| crystal | symmetry | functional | result | observed |
|---|---|---|---|---|
| C16H11AgN4O3 | P-1 | r2SCAN+rVV10 shifted to the HSE06 gap | computed onset energy in excess of the band gap E_g 0.01 eV; direct absorption onset at α = 10 μm⁻¹ 3.44 eV; coefficient of direct absorption for 589 nm light 0.00 per μm; ideal PCE at 0.5 μm absorber thickness (direct transitions only) 10.3 % | - |
| AgCs2Cl2F2 | Cmce | r2SCAN+rVV10 | energy above the convex hull 8 meV per atom; E_coh per atom 3.32 eV per atom; crystal density 4.38 g/cc | - |
| Am2PuO6 | P-3m1 | r2SCAN+U | 5f orbital population per Am atom (occupied states) 5.9; E_F-referenced center of mass of the occupied Am 5f partial DOS -1.40 eV; 2p orbital population per O atom (occupied states) 4.7; E_F-referenced center of mass of the occupied O 2p partial DOS -3.39 eV | - |
| Mg3In2Sn | P4/mmm | r2SCAN | unscreened Drude plasma frequency ħω_p 8.94 eV; smallest eigenvalue of the unscreened plasma frequency tensor 7.36 eV; lowest volume plasmon energy E_p 11.96 eV; quasi-static Q_LSPR (−ε_1/ε_2) at 633 nm 0.50; opaque-surface solar absorptance α_sol 17 %; daylight transmittance of a 10 nm film 11 % | - |
| YAG (Al5Y3O12) | Ia-3d | HSE06 | computed E_gap 6.2 eV | optical gap 6.5 eV (295 K, absorption onset) |
| KBiP4O12 | P21/c | r2SCAN shifted to the HSE06 gap + spin-orbit coupling | direct absorption onset at α = 1 μm⁻¹ 5.38 eV; computed onset energy in excess of the band gap E_g 0.03 eV; direct absorption onset at α = 10 μm⁻¹ 5.41 eV; coefficient of direct absorption for 589 nm light 0.00 per μm; ideal PCE at 0.5 μm absorber thickness (direct transitions only) 0.0 % | - |
| Na6(PO4)2·H2O | C2/c | r2SCAN | 44 component of the elastic stiffness tensor in Voigt notation 25.3 GPa; 55 component of the elastic stiffness tensor in Voigt notation 31.5 GPa; 66 component of the elastic stiffness tensor in Voigt notation 32.1 GPa; 15 component of the elastic stiffness tensor in Voigt notation 3.0 GPa; 25 component of the elastic stiffness tensor in Voigt notation -1.8 GPa; 35 component of the elastic stiffness tensor in Voigt notation -4.5 GPa | - |
| BiLi3O3 | P-1 | r2SCAN + spin-orbit coupling | r2SCAN band gap with spin-orbit coupling 2.77 eV | - |